DFT results

Compound	Symmetry	Case	experiment	Functional	Remark	Calculated energy band gap [eV]
Cs2CuBrCl6	I4/mmm	+4.5% shear strain between [001] and [100]	-	r²SCAN	-	0.77
zinc-blende beryllium telluride	-	applied [110]–[001] shear of +6.75%	unstrained BeTe (zinc blende, F-43m): band gap = 2.8 eV (300 K, indirect, optical reflection)	mTASK	-	2.82
tetragonal platinum monoboride	I4/mmm, No. 139	-	-	GGA-PBEsol	-	0.00
monoclinic Ge4SeTe3	Pm, No. 6	-0.8% uniaxial strain parallel to [100]	-	HSE12s	-	0.48
In3Al2P3Sb2	Imm2	-1% uniaxial strain along [100]	-	evGW0@r2SCAN	-	1.23
ramsdellite titanium(IV) oxide	-	ε_biax = -1% in the (100) plane	unstrained TiO2 (anatase, I41/amd): band gap = 3.2 eV	GFN1-xTB (tight binding)	-	1.96
HfSnS4	P-3m1	-	-	rVV10	-	0.92
La2CoPtO6	P21/c	spins alternating (001) planes	-	HSE	-	2.89
In4Sn4SbAs3	P-43m	-	-	BEEF-vdW	-	0.00
SrMg2Ag4	I4/mmm	+3% uniaxial strain along [110]	-	r2SCAN+D3(BJ)	-	0.00
orthorhombic InGaPAs	Pmm2, No. 25	ε_biax = +1.6% in the (001) plane	-	mBEEF	-	0.68
hexagonal YAgO2	P6_3/mmc, No. 194	-	-	GGA-PBEsol	-	2.60
orthorhombic PbZn2SnS4	Pmmm, No. 47	-	-	HSE	-	0.00
Sn2Sb3O10	C2/m	-	-	DFT-LDA	-	0.00
Co2Cu5Ni5	C2/m	on the lattice of Co2Pt5Ni5	-	GGA-PBEsol	-	0.00
tetragonal Ba2Cu4Sn3Bi	P-4m2, No. 115	in the unit cell of Ba2Pd4Sn3Bi	-	HISS	-	0.00
orthorhombic BaBiCuS3	Cmcm, No. 63	in the unit cell of BaYCuS3	-	r²SCAN	-	2.03
tetragonal DyMoO4	I4_1/amd, No. 141	-	-	HSE	doubtful	1.44
monoclinic Ag4C4N4Te3S	Pm, No. 6	ε_biax = +4.5% in the (001) plane	-	DFT-LDA	-	1.42
monoclinic Ca2LaInS4	P2/m, No. 10	ε_biax = +2.4% in the (001) plane	-	GGA-PBEsol	-	0.00
monoclinic SeTe	C2/m, No. 12	ε_biax = -2% in the (001) plane	unstrained Se0.5Te0.5 (alloy, P3121): optical gap = 0.75 eV (approximate, nominal composition, optical absorption)	r2SCAN+D3(BJ)	-	0.00
orthorhombic SrMo2O4	Imma, No. 74	-	-	GGA-PBEsol	-	0.00
trigonal LaGeTe3	P-31m, No. 162	in the unit cell of LaSiTe3	-	HSE06+D3	-	1.41
tetragonal MgAg2SiSe4	I-42m, No. 121	-	-	r²SCAN	-	1.23